Calculated properties

| Compound | Space group | System | Functional | Remark | Result | lab value |
|---|---|---|---|---|---|---|
| trigonal Sn$_{7}$SiC$_{4}$ | #156 | - | SCAN+rVV10 | - | mean atomic volume 21.1 Å³ per atom | - |
| Rh3Zn2Sb | P-3m1 | - | r2SCAN | - | density of states within about 0.2 eV of the Fermi energy 0.530 states/eV per atom | - |
| cubic Pb$_{7}$SnSe$_{8}$ | #225 | - | r2SCAN | - | density ρ 7.816 g/cc; avg. NN distance r$_{NN}$ 3.068 Å; lattice parameter along the a axis 12.32 Å; Se-site bond length averaged over the 6 nearest neighbours 3.080 Å | - |
| ZrW2CrC4 | R3m | - | MVS | - | total magnetic moment per atom 0.23 μB/atom | - |
| tetragonal Sn$_{2}$Si$_{5}$C | #82 | +3.6% biaxial strain in the (001) plane, other dimensions held | PBEsol | - | strain energy per atom 30.52 meV/atom; average in-plane stress (tensile positive) 6.420 GPa | - |
| rhombohedral Mg$_{2}$Cd$_{3}$S$_{4}$Te | #160 | - | r2SCAN | - | enthalpy of formation -0.99 eV atom⁻¹ | - |
| Hg2Zn5S5Se2 | R3m | - | Stillinger-Weber (force field) | without LO-TO splitting | highest-frequency Γ mode without LO–TO splitting 452 1/cm | - |
| Bi2O3 | P-421c | - | PBEsol | - | K$_{0}$ 29 GPa | bulk modulus 38 GPa (powder, synchrotron X-ray diffraction in a diamond anvil cell) |
| orthorhombic HfRh$_{5}$ | #65 | - | r2SCAN+SOC | - | density of states within about 0.2 eV of the Fermi energy 1.083 states/eV per atom | - |
| orthorhombic SnGeO$_{4}$ | #65 | -1.2% biaxial strain in the (100) plane | sX-LDA | - | calculated bandgap energy 3.04 eV | - |
| orthorhombic Cu$_{2}$SnTe$_{3}$ | #44 | - | r2SCAN+SOC | - | density of states within about 0.2 eV of the Fermi energy 0.093 states/eV per atom | - |
| orthorhombic Sc$_{3}$HfN$_{4}$ | #65 | -3% uniaxial strain along [001] | r2SCAN | - | mean atomic volume 11.2 Å³ per atom | - |
| monoclinic AgCu$_{2}$In$_{5}$ | #8 | -1.6% biaxial strain in the (001) plane | r2SCAN | - | mean atomic volume 20.6 Å³ per atom | - |
| cubic Ta$_{6}$PdPt | #200 | -0.8% uniaxial strain along [111] | BEEF-vdW | - | density of states within about 0.2 eV of the Fermi energy 1.073 states/eV per atom; strain energy per atom 0.695 meV/atom; uniaxial stress (+ tensile, − compressive) -1.548 GPa | - |
| tetragonal Fe$_{5}$CoPd$_{2}$Ni$_{2}$ | #123 | - | HSE06 | doubtful: it relaxed to a cell whose proportions differ from the given one's by over 8% | calculated bandgap energy 0.00 eV | - |
| orthorhombic Ga$_{4}$SnSb$_{2}$Te | #42 | Fmm2 order | r2SCAN | - | relative energy E$_{rel}$ (reference: I-42m ordering) 15.33 meV/atom | - |
| Ru3NiGa2 | P-3m1 | - | PBEsol+DMFT | - | largest persistent d-electron local moment in the paramagnet 0.181 μB; largest unscreened (instantaneous) d-shell local moment 1.524 μB; quasi-particle mass in units of the bare band mass 1.314 | - |
| cubic HfFeZn$_{4}$ | #216 | - | PBEsol+DMFT | - | largest persistent d-electron local moment in the paramagnet 0.114 μB; largest unscreened (instantaneous) d-shell local moment 1.812 μB | - |
| rhombohedral Ca$_{2}$Sc$_{3}$GaB$_{4}$O$_{14}$ | #146 | - | HSE06 | - | calculated bandgap energy 6.08 eV | - |
| SiC | P3m1 | +2% biaxial strain in the (11-20) plane, other dimensions held | r2SCAN50 | - | calculated bandgap energy 5.04 eV | unstrained SiC (hexagonal, P63mc): band gap 3.26 eV |
| Nb4Mn4Ni4Al3Ga | P-43m | - | HISS | - | calculated bandgap energy 0.00 eV | - |
| tetragonal Li$_{3}$BiO$_{4}$ | #121 | - | PET-OMat-S (machine-learned potential) | - | mean atomic volume 12.5 Å³ per atom | - |
| rhombohedral FeCl$_{2}$F$_{6}$ | #148 | on the lattice of OsCl2F6 | LDA | - | total magnetic moment per atom 0.22 μB/atom | - |
| tetragonal MnPtPd$_{2}$ | #123 | - | PET-OMat-S (machine-learned potential) | - | C44 86.29 GPa; isotropic Poisson ratio (VRH) 0.334; speed of sound (longitudinal, polycrystalline) 4.237 km/s; polycrystalline shear wave velocity 2.117 km/s; θ$_{D}$ from the mean sound velocity 286.4 K | - |